Simulation summary

Q: What does SevenNet-0 (machine-learned potential) give for Cs2I3Rb in Immm, orthorhombic?
A: The lowest zone-center optical phonon frequency (negative if imaginary) is 11.80 1/cm.

Q: What does DFT-LDA give for sulfur-site selenium (Se(S)) (next to 6 Y) in S3SrY2 in P-3m1, trigonal (1 out of 12) (remark: doubtful: it includes the strain energy of another functional's geometry)?
A: The energy of substitution is 1.0 eV.

Task: estimate the HSE12 result for a sheet of Pt3TeS2Se3 in Cm (2 layers) (remark: doubtful).
Answer: E_vac − E_VBM 5.3 eV

Task: estimate the HSE result for Al3LaS6 in R3, rhombohedral.
Answer: density 3.542 g/cm3, average nearest-neighbor distance 2.410 Å, a-axis length 6.361 Å, lattice constant c 16.55 Å, avg. distance from La to its 6 NNs 2.910 Å and avg. distance from Al to its 6 NNs 2.432 Å

Task: estimate the WC result for a (110)-oriented surface of PoRa in Fm-3m, cubic (slab thickness = 12.9 Å) (remark: doubtful: it includes the strain energy of another functional's geometry).
Answer: surface energy γ 0.5 J/m²

Q: What does GGA-PBEsol give for a neutral Sn-on-Zn antisite in TiNbZnSn in Pmmm (32-atom cell, from the pure elements)?
A: The energy of formation is 0.7 eV.

Task: estimate the HSE result for a (100)-oriented surface of CoNiRu in C2/m, monoclinic (slab thickness = 5.2 Å).
Answer: electronic density of states near the Fermi level (within about 0.2 eV) 0.470 states/eV per atom, spin polarization near EF -28.46 % and largest single-site spin moment (m_max) 2.176 μB

Q: What does r2SCAN+SOC give for the (110) surface of Nb5Mo4Al in P4/mmm (9.1 Å film)?
A: The electronic density of states near the Fermi level (within about 0.2 eV) is 0.796 states/eV per atom.

Task: estimate the HSE result for rhodium-site yttrium (Y(Rh)) in A15 Cr3Rh (25% Y doping).
Answer: electronic density of states near the Fermi level (within about 0.4 eV) 0.777 states/eV per atom

Q: What does vdW-DF-C09 give for yttrium-site hafnium (Hf(Y)) in InSe2Y in R-3m, rhombohedral (1 out of 7) (remark: doubtful: it includes the strain energy of another functional's geometry)?
A: The energy of substitution is 2.4 eV.

Q: What does HSE give for Nb substituting for Ge in chalcopyrite ZnGeP2 in I-42d (1 in 8)?
A: The energy of substitution is 0.6 eV.

Q: What does SCAN+rVV10 give for MoNb2TaW2 in Amm2, orthorhombic?
A: The electronic density of states near the Fermi level (within about 0.2 eV) is 0.609 states/eV per atom.

Task: estimate the GGA-PBEsol result for a (11-20)-oriented surface of CrCsSe2 in R-3m, rhombohedral (slab thickness = 9.6 Å).
Answer: CBM depth below vacuum 2.8 eV

Task: estimate the r2SCAN+D3(BJ) result for nitrogen-site arsenic (As(N)) (site 1 of 3) in CHf2N5Zr4 in Pmmm, orthorhombic (1 out of 20).
Answer: electronic density of states near the Fermi level (within about 0.4 eV) 0.302 states/eV per atom

Q: What does HISS give for N2O6Pd in P21/c, monoclinic?
A: The theoretical lowest direct bandgap is 4.724 eV.

Task: estimate the GGA-PBEsol result for a neutral Ga-on-Ge antisite (site 2 of 3) in La2Zn3GaGe4 in P-4m2 (30-atom cell).
Answer: electronic density of states near the Fermi level (within about 0.4 eV) 0.342 states/eV per atom

Task: estimate the r2SCAN+D3(BJ) result for a neutral bismuth antisite on the tellurium site (Bi(Te)) (site 2 of 5) in Bi3SSbTe5 in Cm, monoclinic (30-atom supercell, referenced to the pure elements) (remark: doubtful).
Answer: energy of formation 1.5 eV

Q: What does r²SCAN give for CaMgCu in P31m?
A: The electronic density of states near the Fermi level (within about 0.4 eV) is 0.572 states/eV per atom.

Q: What does GGA-PBEsol give for C7Hf2Nb2Ti3 in R-3m, rhombohedral?
A: The electronic density of states near the Fermi level (within about 0.4 eV) is 0.225 states/eV per atom.

Task: estimate the r²SCAN result for YSc3CNS2 in C2/m.
Answer: density 4.141 g/cm3, average nearest-neighbor distance 2.428 Å, a-axis length 12.10 Å, lattice parameter b 6.953 Å, lattice constant c 7.203 Å and conventional unit cell angle β 123.8 deg

Task: estimate the PET-OMat-S (machine-learned potential) result for Fe5MnNi3Pd in P4mm, tetragonal.
Answer: elastic stiffness c44 120.4 GPa and VRH Poisson's ratio 0.162

In experiments on bulk BiKSe2 (R-3m), the band gap is 1.09 eV (powder, diffuse reflectance).
Q: What does r²SCAN give for a (11-20)-oriented surface of BiKSe2 in R3m, rhombohedral (slab thickness = 6.3 Å)?
A: The theoretical band gap is 1.4 eV.

Q: What does SG4 give for arsenic-site bismuth (Bi(As)) (site 1 of 3) in As3Ga4N in Pm, monoclinic (1 out of 12)?
A: The theoretical electronic gap between occupied and empty levels is 0.000 eV.

Q: What does PET-MAD-S 1.6 (machine-learned potential) give for antimony-site arsenic (As(Sb)) (site 2 of 2) in ordered In0.75Ga0.25P0.5Sb0.5 in P1, triclinic (1 out of 8)?
A: The energy of substitution is -0.3 eV.

Task: estimate the r2SCAN+D3(BJ)-ATM result for a neutral missing arsenic atom (v(As)) (site 3 of 6) in As6In7Sb in P1, triclinic (28-atom supercell, referenced to the pure elements) (remark: doubtful: it includes the strain energy of another functional's geometry).
Answer: energy of formation 2.8 eV

Q: What does HSE give for Ca2In7Rh2Sn in Cm, monoclinic (large pair separation)?
A: The electronic density of states near the Fermi level (within about 0.4 eV) is 0.204 states/eV per atom.

Task: estimate the HSE result for the (100) surface of Na5H4F in C2/m (9.7 Å film).
Answer: E_vac − E_VBM 4.5 eV

Task: estimate the G0W0+BSE result for ordered ScGa0.5Al0.5O3 in R-3, rhombohedral.
Answer: binding energy Eb of the lowest-energy direct exciton 0.833 eV, lowest bright exciton energy 6.359 eV and BSE refractive index at 589 nm 1.970

Task: estimate the GGA-PBEsol result for a (010)-oriented surface of CrFe2Rh3 in Cmmm, orthorhombic (slab thickness = 5.6 Å) (remark: doubtful).
Answer: electronic density of states near the Fermi level (within about 0.2 eV) 1.299 states/eV per atom, spin polarization near EF -0.32 % and largest single-site spin moment (m_max) 2.998 μB

Q: What does HSE give for zinc-site lithium (Li(Zn)) in Ag2BaZn2 in I4/mmm, tetragonal (1 out of 10)?
A: The energy of substitution is 0.1 eV.

Q: What does HISS give for a (101)-oriented surface of Ga2PdSc3 in P4/mmm, tetragonal (slab thickness = 12.6 Å) (remark: doubtful: it includes the strain energy of another functional's geometry)?
A: The surface energy γ is 1.6 J/m².

Q: What does revTPSS give for ordered Ga0.25Al0.75P0.25As0.75 in Amm2, orthorhombic?
A: The theoretical widest DOS gap near the Fermi level EF is 1.346 eV and the theoretical electronic gap between occupied and empty levels is 1.346 eV.